{"compound": "L12 AuCu3", "space_group": "Pm-3m", "system": "Ca substituting for Au, 1 in 8", "method": "r2SCAN", "energy of substitution [eV]": 1.1}
{"compound": "BaSO4", "space_group": "Pnma", "method": "r2SCAN", "cell parameter a [Å]": 8.905, "b-axis lattice constant [Å]": 5.453, "lattice parameter c [Å]": 7.177, "measured": "a = 8.884, b = 5.458, c = 7.153 Å (diffraction, on the paper's own axes)"}